DFT (r2SCAN) gives Al2ZnSc2(1 0 0) (space group P4/mbm) (slab thickness = 13.1 Å) a WF of 3.54 eV.

DFT (r2SCAN) gives the (001) surface of Mn6FeCo5 (space group Immm) (11.9 Å film) (remark: doubtful) a WF of 4.47 eV.

HSE12 gives a (100) slab of In2Au2Ca (film thickness ~9 Å, plane indexed on the ordered lattice, Sn replacing the outermost In atoms) a WF of 4.16 eV.

hybrid DFT (HSE06) predicts that TaTiMg(1 1 0) (space group P4/nmm) (slab thickness = 6.9 Å) has a WF of 4.04 eV.

DFT (PBEsol) predicts that a (110) film of ScNi (about 9 Å thick, with Cu for the outermost Ni) has a WF of 3.46 eV.

DFT (PBEsol) gives Pt2Ta(0 0 1) (space group Pnma) (slab thickness = 8.5 Å) a WF of 4.26 eV.

GAM predicts that the (100) surface of AgSn5 (space group Cmmm) (10.0 Å film) has a WF of 3.93 eV.

DFT (PBEsol) gives a (110) slab of RhTa4 (film thickness ~10 Å, {310}-oriented with respect to the parent cubic axes, Nb in place of the outermost Ta) a WF of 3.87 eV.

DFT (r2SCAN) gives Au4RhY5(1 0 1) (space group P4/mmm) (slab thickness = 10.3 Å) a WF of 3.59 eV.

hybrid DFT (HSE06) gives the (010) surface of AuCu4 (space group Immm) (7.1 Å film) a WF of 4.33 eV.

DFT (r2SCAN) predicts that Mo2Ti2N3(1 0 0) (space group I4/mmm) (slab thickness = 4.2 Å) has a WF of 3.03 eV.

hybrid DFT (HSE06) gives the (110) surface of SrY4Rh5 (space group P4/mmm) (4.8 Å film) a WF of 3.05 eV.

DFT-LDA predicts that Rh2Sr(10-10) (space group P63/mmc) (slab thickness = 4.7 Å) has a WF of 1.85 eV.

DFT-LDA gives a free-standing 2D crystal of 4Hb-TaS2 (number of layers: 1) a WF of 5.32 eV. Experiment gives TaS2 (P-3m1) a work function of 5.2 eV.

vdW-DF3-opt1 gives a (001) slab of NbTa10 (~7 Å thick ({510} of the parent cubic lattice)) a WF of 4.02 eV.

hybrid DFT (HSE06) gives Ir2BaAs2(1 0 0) (space group I4/mmm) (slab thickness = 8.1 Å) a WF of 3.61 eV.